First-principles data

crystal, symmetry, system, lab value, theory, result
As2BGa, F-43m, -, -, PBEsol, mass density 5.294 g cm⁻³; mean nearest-neighbour distance 2.197 Å; lattice parameter a 10.50 Å; average distance from the B site to its 4 nearest neighbors 2.185 Å
RuO2, I41/amd, -, "RuO2 (tetragonal, P42/mnm): density 6970 kg/m³ (298 K)", r2SCAN, mass density 6.149 g cm⁻³; mean nearest-neighbour distance 1.967 Å; lattice parameter a 3.821 Å; c lattice constant 9.847 Å; min. NN distance for Ru 1.967 Å
Cu2Ge2HfTi, Cmcm, -, -, PBEsol, mass density 9.231 g cm⁻³; mean nearest-neighbour distance 2.550 Å; lattice parameter a 5.209 Å; b 13.23 Å; c lattice constant 5.207 Å
Sr2ZrRuO6, P4/mbm, -, -, PBE, mass density 5.804 g cm⁻³; mean nearest-neighbour distance 2.152 Å; lattice parameter a 5.675 Å; c lattice constant 8.234 Å
Mg6LuHf, P-6m2, -, -, PBEsol, mass density 4.645 g cm⁻³; mean nearest-neighbour distance 3.125 Å; lattice parameter a 6.377 Å; c lattice constant 5.069 Å; average distance from the Hf site to its 12 nearest neighbors 3.150 Å
HfO8Zr3, Pmm2, -, -, PBE, mass density 3.758 g cm⁻³; mean nearest-neighbour distance 2.003 Å; lattice parameter a 4.034 Å; b 6.511 Å; c lattice constant 9.759 Å; average distance from the Zr site to its 5 nearest neighbors 2.052 Å
Rb2PbPBr, Cmmm, -, -, r2SCAN, mass density 4.164 g cm⁻³; mean nearest-neighbour distance 3.044 Å; lattice parameter a 6.707 Å; b 10.80 Å; c lattice constant 5.383 Å; average distance from the Rb site to its 8 nearest neighbors 3.624 Å
Cs2F6MoZn, Fm-3m, -, -, PBE, mass density 3.752 g cm⁻³; mean nearest-neighbour distance 2.382 Å; lattice parameter a 9.858 Å; average distance from the Zn site to its 6 nearest neighbors 2.953 Å
SSeZn2, P63mc, "P3m1 configuration, 50% heteroatomic pairs", -, PBEsol, mass density 4.825 g cm⁻³; mean nearest-neighbour distance 2.353 Å
L12 MnPt3, Pm-3m, -, "a = 3.89 Å (Cu3Au type, X-ray diffraction)", r2SCAN, mass density 17.80 g cm⁻³; mean nearest-neighbour distance 2.764 Å; lattice parameter a 3.909 Å; average distance from the Pt site to its 12 nearest neighbors 2.764 Å
BaPbO3, Imma, -, "a = 6.007, b = 8.476, c = 6.063 Å (diffraction, on the paper's own axes); BaPbO3 (perovskite, Pm-3m): density 8.3 g/cm³", PBE, mass density 7.936 g cm⁻³; mean nearest-neighbour distance 2.306 Å; lattice parameter a 6.120 Å; b 8.655 Å; c lattice constant 6.202 Å; average distance from the Pb site to its 6 nearest neighbors 2.212 Å
Al2Se2Te, R-3m, -, -, PBE+D3(BJ), mass density 4.953 g cm⁻³; mean nearest-neighbour distance 2.563 Å; lattice parameter a 3.748 Å; c lattice constant 28.07 Å; average distance from the Al site to its 3 nearest neighbors 2.475 Å
V3Ge, P63/mmc, -, -, r2SCAN, mass density 6.912 g cm⁻³; mean nearest-neighbour distance 2.594 Å; lattice parameter a 5.324 Å; c lattice constant 4.413 Å; average distance from the Ge site to its 12 nearest neighbors 2.691 Å
Ag4LiF5, R-3m, -, -, PBEsol, mass density 7.117 g cm⁻³; mean nearest-neighbour distance 2.321 Å; lattice parameter a 2.989 Å; c lattice constant 48.26 Å; average distance from the Ag site to its 6 nearest neighbors 2.450 Å
Ag2CaCl2H2, P4/mmm, -, -, r2SCAN+D3(BJ), mass density 3.793 g cm⁻³; mean nearest-neighbour distance 2.324 Å; lattice parameter a 4.057 Å; c lattice constant 8.744 Å; average distance from the Ag site to its 8 nearest neighbors 2.771 Å
GeO8SiSn2, Cmm2, -, -, r2SCAN, mass density 6.285 g cm⁻³; mean nearest-neighbour distance 1.870 Å; lattice parameter a 6.393 Å; b 6.411 Å; c lattice constant 6.010 Å; average distance from the Si site to its 6 nearest neighbors 1.820 Å
Al3AsIn2P4, R3m, -, -, r2SCAN, mass density 3.677 g cm⁻³; mean nearest-neighbour distance 2.408 Å; lattice parameter a 4.021 Å; c lattice constant 49.28 Å; average distance from the In site to its 4 nearest neighbors 2.530 Å
Rb2PtI6 (rubidium hexaiodoplatinate(IV)), Fm-3m, under biaxial strain of +1.5% in the (001) plane, -, r2SCAN, mass density 5.026 g cm⁻³; mean nearest-neighbour distance 2.990 Å; minimum first-shell coordination distance d_min of Rb 4.022 Å; distance from rubidium to the furthest atom in its first coordination sphere 4.084 Å; ε_⊥ (normal to the (001) plane) -1.750 %
Ge2Ga2S5, P-3m1, -, -, rev-vdW-DF2, mass density 4.248 g cm⁻³; mean nearest-neighbour distance 2.525 Å; lattice parameter a 3.659 Å; c lattice constant 15.00 Å; average distance from the S site to its first coordination shell 2.598 Å
Al2As4GaSc, I4/mmm, -, -, r2SCAN, mass density 5.054 g cm⁻³; mean nearest-neighbour distance 2.625 Å; lattice parameter a 5.380 Å; c lattice constant 10.63 Å; average distance from the Ga site to its 6 nearest neighbors 2.647 Å
BaHfO6SrTi, F-43m, under biaxial strain of -1.5% in the (001) plane, -, PBEsol, mass density 7.113 g cm⁻³; mean nearest-neighbour distance 2.127 Å; minimum first-shell coordination distance d_min of Sr 2.805 Å; distance from strontium to the furthest atom in its first coordination sphere 2.839 Å; ε_⊥ (normal to the (001) plane) 0.892 %
FePO4, Cmcm, spins alternating (001) planes, "FePO4 (ε, orthorhombic, CrVO4 type, Cmcm): density 3.86 g/cm³ (298 K, average of several determinations, X-ray crystal structure)", r2SCAN, mass density 3.881 g cm⁻³; mean nearest-neighbour distance 1.596 Å
BaO6PbRu2, Imm2, -, -, LDA, mass density 8.882 g cm⁻³; mean nearest-neighbour distance 2.083 Å; lattice parameter a 5.551 Å; b 7.758 Å; c lattice constant 5.579 Å; average distance from the Pb site to its 12 nearest neighbors 2.773 Å
cubic aluminium nitride, F-43m, -, "a = 4.38 Å (zincblende, metastable polytype); AlN (hexagonal, P63mc): density 3.2 g/cm³", PBE, mass density 3.194 g cm⁻³; mean nearest-neighbour distance 1.906 Å; lattice parameter a 4.401 Å; average distance from the N site to its 4 nearest neighbors 1.906 Å
AlAsGa3N3, R3m, -, -, PBEsol, mass density 5.459 g cm⁻³; mean nearest-neighbour distance 2.006 Å; lattice parameter a 3.291 Å; c lattice constant 34.36 Å; average distance from the N site to its 4 nearest neighbors 1.979 Å
body-centered tetragonal indium metal, -, -, density 7.3 g/cm³ (distorted fcc), PBE, mass density 6.960 g cm⁻³; mean nearest-neighbour distance 3.348 Å
Fe2O5Sb, I41/amd, -, -, PBEsol, mass density 4.864 g cm⁻³; mean nearest-neighbour distance 1.958 Å; lattice parameter a 5.728 Å; c lattice constant 13.04 Å; average distance from the Sb site to its 4 nearest neighbors 1.894 Å
C5Pb6, C2/m, -, -, PBEsol, mass density 11.19 g cm⁻³; mean nearest-neighbour distance 2.453 Å; lattice parameter a 6.205 Å; b 10.70 Å; c lattice constant 6.190 Å; lattice parameter β (conventional cell) 109.7 degrees
Pb5SSe2Te2, Imm2, -, -, PBEsol, mass density 8.236 g cm⁻³; mean nearest-neighbour distance 3.041 Å; lattice parameter a 4.376 Å; b 6.229 Å; c lattice constant 21.91 Å; average distance from the Pb site to its 6 nearest neighbors 3.106 Å
Ge2Ni2O5, P-3m1, -, -, rev-vdW-DF2, mass density 5.269 g cm⁻³; mean nearest-neighbour distance 1.955 Å; lattice parameter a 3.135 Å; c lattice constant 12.69 Å; average distance from the Ni site to its 6 nearest neighbors 2.371 Å
GeHfO6Zr, P3m1, -, -, PBE, mass density 7.681 g cm⁻³; mean nearest-neighbour distance 2.124 Å; lattice parameter a 3.552 Å; c lattice constant 8.672 Å; average distance from the Ge site to its 8 nearest neighbors 2.118 Å
Li3As (trilithium arsenide), Fm-3m, -, a = 6.214 Å (powder X-ray diffraction); Li3As (P63/mmc): density 2.45 g/cm³ (X-ray density), PBEsol, mass density 2.779 g cm⁻³; mean nearest-neighbour distance 2.648 Å; lattice parameter a 6.116 Å; average distance from the As site to its 8 nearest neighbors 2.648 Å